DFT results

According to HSE06, hexagonal Ta3B2S (space group P63/mmc) has a calculated band gap of 0.00 eV.

At the PBEsol+D3 level, orthorhombic RbInBr3 (space group Imm2) shows a calculated band gap of 2.55 eV.

According to HSE06, černýite (Cu2CdSnS4) (under uniaxial strain of +1.2% in the [001] direction) has a calculated band gap of 1.22 eV. In experiments on unstrained Cu2CdSnS4 (stannite, I-42m), the band gap is 1.29 eV (direct).

At the TPSSh level, cubic Sr3PCl3 (space group Pm-3m) shows a calculated band gap of 2.36 eV.

At the LDA level, black P (space group Cmce) (-2.25% uniaxial strain along [100]) shows a calculated band gap of 0.00 eV. Measurements on unstrained P (black phosphorus (orthorhombic), Cmce) find a band gap of 0.33 eV (4.4 K, scanning tunneling spectroscopy).

At the rMS-RPBEl level, orthorhombic Rh3Pd3Zn3InGa2 (space group Cmm2) (2 GPa) shows a calculated band gap of 0.00 eV.

At the PBEsol level, trigonal Mg2ZnS3 (space group P-3m1) shows a calculated band gap of 1.53 eV.

At the LDA level, rhombohedral InGa7As8 (space group R3m) shows a calculated band gap of 0.00 eV.

According to HSE06, tetragonal Ru4Al3Ge (space group P4/mmm) has a calculated band gap of 0.00 eV.

According to PBEsol+DMFT, orthorhombic Zr2Ti3VO2 (space group Imm2) (under uniaxial strain of -3.6% in the [010] direction) has a calculated band gap of 0.00 eV.

According to r2SCANh, tetragonal AgHg2InS4 (space group I-42m) (under uniaxial strain of +1% in the [001] direction) has a calculated band gap of 0.85 eV.

At the HISS level, tetragonal Hf3ZrGe4Sb4 (space group I4mm) (1 GPa) shows a calculated band gap of 0.00 eV.

At the HSE06 level, CaTiAu2Ge (space group I-4m2) shows a calculated band gap of 0.00 eV.

At the HSE06 level, Ba2AlNbO6 (space group Fm-3m) (-1.2% uniaxial strain along [111]) shows a calculated band gap of 4.45 eV.

At the HSE06 level, Ca5Se4Te (space group I4/m) (-3% biaxial strain in the (001) plane, other dimensions held) shows a calculated band gap of 2.65 eV.

According to DD-RSH-CAM, ZnSiN2 (space group I-42d) (+1.2% biaxial strain in the (001) plane) has a calculated band gap of 5.28 eV.

According to optB88-vdW, cubic LaGa2 (space group Fd-3m) has a calculated band gap of 0.00 eV. Measurements on LaGa2 (P6/mmm) find a band gap of 0 eV (a metal, no gap).

According to LDA, rhombohedral CsInBr2 (space group R-3m) has a calculated band gap of 2.12 eV.

At the evGW0@PBEsol level, TeO3 (space group R-3c) (-3% biaxial strain in the (11-20) plane) shows a calculated band gap of 3.82 eV. Experiment gives unstrained TeO3 (R-3c) a band gap of 3.1 eV (reanalysis of a published diffuse reflectance spectrum).

At the DD-RSH-CAM level, tetragonal BeHgS2 (space group P-4m2) (under uniaxial strain of -2.25% in the [001] direction) shows a calculated band gap of 2.37 eV.

At the vdW-DF-C09 level, tetragonal Ti2WCu (space group P4/mmm) shows a calculated band gap of 0.00 eV.

At the HSE06 level, tetragonal LuAu2GaS4 (space group I-4) shows a calculated band gap of 1.78 eV.

At the mBEEF level, 2H-NbSe2 (space group P63/mmc) (+1.5% biaxial strain in the (0001) plane) shows a calculated band gap of 0.00 eV. When unstrained NbSe2 (P63/mmc) is measured, the band gap is 0 eV (a metal, no gap).

According to HSE06, Ti2S3 (space group Immm) has a calculated band gap of 0.00 eV.